First-principles data

BEEF-vdW gives FeBr2 in #164 a lattice constant a of 3.795 Å and a lattice constant c of 6.580 Å. When it is measured, a = 3.74, c = 6.17 Å (CdI2 type). r²SCAN predicts that defect chalcopyrite ZnGa2S4 in I-4 has a lattice constant a of 5.312 Å and a lattice constant c of 10.397 Å. In the lab, ZnGa2S4 (I-4) shows a = 5.274, c = 10.44 Å (defect chalcopyrite, 298 K, structure uncertain). BLYP gives B2 ZrCo in Pm-3m a lattice constant a of 3.234 Å. Experiment gives ZrCo (Pm-3m) a = 3.196 Å (X-ray diffraction). revPBE+D3 gives rock-salt ZrC in Fm-3m a lattice constant a of 4.658 Å. Experimentally, ZrC (Fm-3m) has a = 4.694 Å. MS2 predicts that MnGa4 in #229 has a lattice constant a of 5.536 Å. When it is measured, a = 5.596 Å (cubic PtHg4 type, 300 K, powder X-ray diffraction). B3LYP gives CoFe2O4 in #74 a lattice constant a of 5.976 Å, a lattice constant b of 5.943 Å and a lattice constant c of 8.470 Å. MS2 predicts that skutterudite LaRu4Sb12 has a lattice constant a of 9.295 Å. In experiments on it, a = 9.278 Å (filled skutterudite). HSE06+D3 gives chalcopyrite CdSiAs2 a lattice constant a of 5.839 Å and a lattice constant c of 10.792 Å. Experimentally, CdSiAs2 (I-42d) has a = 5.884, c = 10.882 Å (chalcopyrite, 298 K). vdW-DF-cx predicts that Tl2Ba2CaCu2O8 in I4/mmm has a lattice constant a of 3.832 Å and a lattice constant c of 29.729 Å. Measurements on Tl2Ba2CaCu2O8 (I4/mmm) find a = 3.856 Å (Tl-2212, oxygen content 8+delta). HSE06+D3 gives pyrite-type RuSe2 a lattice constant a of 5.863 Å. When it is measured, a = 5.934 Å (pyrite). revPBE gives beta-Na2S2 a lattice constant a of 4.590 Å and a lattice constant c of 10.538 Å. As measured, Na2S2 (P63/mmc) has a = 4.494, c = 10.228 Å (β, Li2O2 type, X-ray diffraction). PBE+D3 predicts that YCo3B2 in #191 has a lattice constant a of 4.963 Å and a lattice constant c of 2.977 Å. In experiments on it, a = 5.021, c = 3.025 Å (diffraction). vdW-DF3-opt2 predicts that NaBrO3 in P213 has a lattice constant a of 6.658 Å. Experimentally, it has a = 6.707 Å (gamma-irradiated to 5.11 Mrad, X-ray symmetric focusing camera). HSE06 gives K2WO4 in C2/m a lattice constant a of 12.460 Å, a lattice constant b of 6.201 Å, a lattice constant c of 7.614 Å and a cell angle β of 116.23 degrees. Experiment gives it a = 12.39, b = 6.105, c = 7.56 Å (crystal structure determination, on the paper's own axes). r²SCAN gives Pd2TiIn in Fm-3m a lattice constant a of 6.401 Å. When it is measured, a = 6.365 Å. AM05 gives zinc-blende GaSb in F-43m a lattice constant a of 6.126 Å. In experiments on it, a = 6.094 Å (cubic, 298 K). SCAN predicts that ErSi in #63 has a lattice constant a of 4.203 Å, a lattice constant b of 10.350 Å and a lattice constant c of 3.772 Å. When ErSi (Cmcm) is measured, a = 4.195, b = 10.353, c = 3.779 Å (diffraction, on the paper's own axes). r2SCAN+rVV10 predicts that Hf2SnC MAX phase has a lattice constant a of 3.317 Å and a lattice constant c of 14.398 Å. When Hf2SnC (P63/mmc) is measured, a = 3.32, c = 14.388 Å. PBE gives AlB2-type TaB2 in #191 a lattice constant a of 3.101 Å and a lattice constant c of 3.323 Å. As measured, it has a = 3.09, c = 3.28 Å (C32). optB86b-vdW gives KAg2PS4 in #121 a lattice constant a of 6.632 Å and a lattice constant c of 8.089 Å. When it is measured, a = 6.598, c = 8.155 Å (single crystal, 293 K, single-crystal X-ray diffraction). PBE predicts that Tl2TeI6 in #14 has a lattice constant a of 7.993 Å, a lattice constant b of 8.816 Å, a lattice constant c of 13.793 Å and a cell angle β of 124.50 degrees. In experiments on it, a = 7.765, b = 8.174, c = 13.756 Å (X-ray powder diffraction, on the paper's own axes). MS2 gives YCd4O(BO3)3 in #8 a lattice constant a of 7.908 Å, a lattice constant b of 15.680 Å, a lattice constant c of 3.493 Å and a cell angle β of 100.01 degrees. revPBE+D3 gives B2 TmCd a lattice constant a of 3.636 Å. In the lab, it shows a = 3.663 Å (CsCl type, 298 K). r2SCAN+D3 gives Fe2(SeO3)3 in #176 (remark: D3 may have made this false) a lattice constant a of 7.843 Å and a lattice constant c of 7.332 Å. Measurements on it find a = 7.872, c = 7.326 Å (single crystal, single-crystal X-ray diffraction).